{"compound": "GeS₂", "space_group": "Fdd2, No. 43", "measured": "volume 24.82 Å³/atom (diffraction)", "method": "DFT-r2SCAN", "atomic volume [Å³ per atom]": 27.8}
{"compound": "Ba₄SiGe₇", "space_group": "R3, No. 146", "method": "sX-LDA", "remark": "doubtful: it includes the strain energy of another functional's geometry", "energy of mixing ΔE_mix (reference states: BaSi₂ and BaGe₂, both in space group P4332) [meV/atom]": 1.931}
{"compound": "TiNb₄", "space_group": "C2/m, No. 12", "system": "(100) surface, 13.4 Å thin film", "method": "WC", "E_vac − EF [eV]": 3.80}
{"compound": "BaSrZn₂", "space_group": "P4/mmm, No. 123", "system": "neutral strontium antisite on the barium site (Sr_{Ba}), 32-site supercell, all Δμ = 0 relative to the elemental phases", "method": "DFT-PBEsol", "E_form [eV]": -0.01}
{"compound": "Pt₂GeBi", "space_group": "Pbcm, No. 57", "system": "(010) surface, 3.6 Å thin film", "method": "DFT-PBEsol", "calculated VBM–CBM gap [eV]": 0.00}
{"compound": "M-type GdTaO4", "space_group": "C2/c", "system": "(110) surface, 9.6 Å film", "method": "DFT-r2SCAN", "γ_surf [J m-2]": 1.19}
{"compound": "AgInSe₂", "space_group": "Pna2₁, No. 33", "measured": "AgInSe2 (I-42d): band gap 1.18 eV", "method": "DFT-HSE06", "calculated VBM–CBM gap [eV]": 1.11}
{"compound": "La₃Cu₂Zn", "space_group": "P4/mmm, No. 123", "system": "(110) surface, 10.3 Å thin film", "method": "PET-OMAD-S (machine-learned potential)", "γ_surf [J m-2]": 0.70}
{"compound": "CuAlI₄", "space_group": "I4̄, No. 82", "system": "indium substitutional on aluminum (In_{Al}), 1-in-5 replacement", "method": "DFT-r2SCAN", "substitution energy E_sub [eV]": 0.62}
{"compound": "Fe₃Co₂Ni", "space_group": "P4mm, No. 99", "system": "(110) surface, 6.9 Å thin film", "method": "HISS", "remark": "doubtful", "E_vac − EF [eV]": 3.87}
{"compound": "La₃NPSb", "space_group": "P2₁/m, No. 11", "system": "cerium substitutional on lanthanum (Ce_{La}) (16-fold site), 1-in-12 replacement", "method": "DFT-r2SCAN", "remark": "doubtful: the moment doesn't fit the electron count, so bands are partly filled on this k-mesh", "calculated highest occupied to lowest unoccupied eigenvalue gap [eV]": 0.000}
{"compound": "CoPdNi5", "space_group": "R3m", "method": "DFT-r2SCAN", "lowest zone-centre optic mode frequency (negative when imaginary) [cm-1]": 58.62}
{"compound": "Ir7SbSi10", "space_group": "Cm", "system": "close pair", "method": "DFT-PBEsol", "remark": "doubtful: the reference from which the result counts may be unsound", "defect pairing energy (negative when pairing is favourable) [eV]": -0.526}
{"compound": "Y₃AuZn₂Ga₃", "space_group": "P6̄2m, No. 189", "method": "BEEF-vdW", "atomic volume [Å³ per atom]": 20.6}
{"compound": "ZrPd₂In", "space_group": "P4/mmm, No. 123", "system": "(110) surface, 9.6 Å thin film", "method": "DFT-PBEsol", "DOS within ~0.2 eV of EF [states/eV per atom]": 0.682}
{"compound": "Y4Sn3Si5", "space_group": "C2", "method": "DFT-PBEsol", "DOS within ~0.4 eV of EF [states/eV per atom]": 0.414, "Hill shear modulus [GPa]": 20.23, "Young's modulus E in the Hill approximation [GPa]": 55.58, "maximum zone-centre phonon frequency ω_max of the modelled cell [cm-1]": 414.4, "Poisson's ratio (Hill)": 0.374, "vL (polycrystal) [km/s]": 4.357}
{"compound": "SbAs₃Te₆", "space_group": "P2₁/m, No. 11", "system": "silicon substitutional on antimony (Si_{Sb}), 1-in-4 replacement", "method": "r²SCAN+D3(BJ)", "remark": "doubtful", "substitution energy E_sub [eV]": 0.87}
{"compound": "VCoNi₂Si₅", "space_group": "Imm2, No. 44", "system": "(010) surface, 7.6 Å thin film", "method": "HISS", "remark": "doubtful: it includes the strain energy of another functional's geometry", "γ_surf [J m-2]": 1.94}
{"compound": "Zr₂BN", "space_group": "Cmcm, No. 63", "system": "(001) surface, 9.5 Å thin film", "method": "HSE12s", "remark": "doubtful: it includes the strain energy of another functional's geometry", "γ_surf [J m-2]": 2.70}
{"compound": "Ag2Cu3In", "space_group": "P3m1", "system": "neutral Cu vacancy (site 1 of 6), 48-atom cell", "method": "SG4", "DOS within ~0.4 eV of EF [states/eV per atom]": 0.321}
{"compound": "RbBeI₃", "space_group": "C2/m, No. 12", "system": "neutral rubidium vacancy defect (Vac_{Rb}), 30-atom host supercell", "method": "DFT-r2SCAN", "average outward displacement of the defect's nearest neighbors [Å]": 0.048, "maximum host-atom displacement [Å]": 0.321}
{"compound": "Ba₃MgGe₂", "space_group": "Ibam, No. 72", "method": "DFT (LDA)", "remark": "doubtful: it includes the strain energy of another functional's geometry", "ΔEf [eV atom⁻¹]": -0.51}
{"compound": "beta-MoB₂", "space_group": "R3̄m, No. 166", "method": "DFT-PBEsol", "DOS within ~0.4 eV of EF [states/eV per atom]": 0.291}
{"compound": "Hf₂MnRh", "space_group": "P4/mmm, No. 123", "system": "(110) surface, 4.5 Å thin film", "method": "DFT-HSE06", "remark": "doubtful", "E_vac − EF [eV]": 3.94}